crystal	space group	system	method	cell volume per atom [Å³ per atom]	expt.
B<sub>5</sub>NP<sub>4</sub>	R3m, no. 160	-	MACE-MPA-0 (machine-learned potential)	10.5	-
Sc<sub>4</sub>Al<sub>3</sub>N<sub>7</sub>	R-3m, no. 166	-	MACE-MPA-0+D3(BJ) (machine-learned potential)	10.0	-
rock-salt muriate of potash	-	under an applied pressure of 8 GPa	MACE-MPA-0 (machine-learned potential)	24.9	KCl (Fm-3m) at ambient pressure: volume 31.15 Å³/atom (diffraction)
In<sub>2</sub>Ga<sub>2</sub>N<sub>3</sub>Sb	P3m1, no. 156	-	GFN1-xTB (tight binding)	16.4	-
HfW<sub>3</sub>Mo<sub>2</sub>N<sub>6</sub>	P-3m1, no. 164	-	RPBE	10.6	-
VWSSe<sub>3</sub>	P3m1, no. 156	(0001) plane strained biaxially by +1%	PBE+D3(BJ)	19.2	-
PbCaHf<sub>2</sub>O<sub>6</sub>	P4/mmm, no. 123	-	PBEsol	13.6	-
Ni4AuCuSn2	R-3m	-	PET-OMat-S (machine-learned potential)	14.1	-
MoCo2B4	Immm	-1% uniaxial strain along [001]	PET-OMat-S (machine-learned potential)	8.2	unstrained MoCo2B4 (Immm): volume 8.34 Å³/atom (diffraction)
ZrVS<sub>4</sub>	P-3m1, no. 164	-	PBE+D3(BJ)	19.0	-
Pb<sub>5</sub>Sn<sub>2</sub>S<sub>5</sub>Se<sub>2</sub>	R3m, no. 160	(10-10) plane strained biaxially by -1.5%	PET-OMAD-S (machine-learned potential)	25.6	-
Cs<sub>2</sub>SiF<sub>6</sub> (cesium silicofluoride)	Fm-3m, no. 225	-	PBEsol	19.3	volume 19.52 Å³/atom (diffraction)
SnW<sub>3</sub>S<sub>7</sub>Se	P3m1, no. 156	-	rev-vdW-DF2	19.3	-
AgCuSn<sub>2</sub>	Pmma, no. 51	-	SevenNet-l3i5 (machine-learned potential)	21.6	-
BiCoO<sub>2</sub>S	Pmm2, no. 25	under an applied pressure of 4.5 GPa	rev-vdW-DF2	13.9	-
CdCu<sub>2</sub>	I4/mmm, no. 139	-	PET-MAD-S 1.6 (machine-learned potential)	14.3	-
In<sub>5</sub>Ga<sub>3</sub>Te<sub>8</sub>	P3m1, no. 156	-	MACE-MPA-0+D3(BJ) (machine-learned potential)	32.8	-
La2HgGeO6	#123	-	PBEsol	13.6	-
SiGe	Iba2, no. 45	(001) plane strained biaxially by +3.6%	PBEsol	20.4	-
Ga<sub>8</sub>N<sub>5</sub>P<sub>3</sub>	P3m1, no. 156	-	PBE	14.9	-
Sn<sub>2</sub>SSe<sub>3</sub>	P-3m1, no. 164	(0001) plane strained biaxially by -0.5%	PBE+D3(BJ)	24.7	-
YScGaN<sub>3</sub>	Imm2, no. 44	(001) plane strained biaxially by -1.5%	PBEsol	11.5	-
Pt<sub>5</sub>PdGe<sub>2</sub>Si	Amm2, no. 38	under an applied pressure of 3 GPa	PET-OMAD-S (machine-learned potential)	14.6	-
BaAl<sub>2</sub>ZrO<sub>6</sub>	I-42m, no. 121	-	rSCAN	10.8	-